At the MACE-MPA-0 (machine-learned potential) level, Cu3AsS4 (space group Pmn21) (+1% biaxial strain in the (100) plane) shows a cell volume per atom of 18.8 A^3/atom. When unstrained Cu3AsS4 (Pmn21) is measured, the volume is 18.27 Å³/atom (diffraction).

According to HSE06, YScZn2 (space group P4/mmm) has a cell volume per atom of 20.9 A^3/atom.

According to vdW-DF-cx, ordered Ba0.5Sr0.5SO4 (space group R-3) (pressure: 15 GPa) has a cell volume per atom of 11.9 A^3/atom.

According to PET-OMAD-S (machine-learned potential), RuPt2Au (space group P4/mmm) has a cell volume per atom of 15.0 A^3/atom.

At the PBEsol level, Cr2GaC (space group C2/m) shows a cell volume per atom of 11.0 A^3/atom.

At the rev-vdW-DF2 level, IrCu2Al3 (space group P-3m1) shows a cell volume per atom of 13.4 A^3/atom.

According to HSE06, AuSnBi (space group F-43m) has a cell volume per atom of 27.1 A^3/atom.

At the r2SCAN level, HfTaZnGa (space group I-4m2) shows a cell volume per atom of 16.8 A^3/atom.

At the WC level, Cs2TaOBrCl4 (space group I4mm) shows a cell volume per atom of 28.5 A^3/atom.

At the r2SCAN level, VPd2Au (space group P4/mmm) (-1.5% [100] uniaxial strain) shows a cell volume per atom of 15.0 A^3/atom.

At the r2SCAN level, RuAsTe (space group P21/c) shows a cell volume per atom of 19.9 A^3/atom.

At the PBEsol level, In2GaAlAsP3 (space group Cm) shows a cell volume per atom of 23.3 A^3/atom.

According to r2SCAN, SrZn2GaSi (space group I4mm) (+1.6% [100] uniaxial strain) has a cell volume per atom of 19.6 A^3/atom.

According to LDA, Ca2MgNAs (space group P4/mmm) has a cell volume per atom of 18.4 A^3/atom.

According to HSE06, ordered ZnGePSb0.5As0.5 (space group P1) (biaxial ε_∥ = +2.4%, (001) plane) has a cell volume per atom of 23.3 A^3/atom.

At the SevenNet-0 (machine-learned potential) level, InAl3Sb2As2 (space group Amm2) shows a cell volume per atom of 28.1 A^3/atom.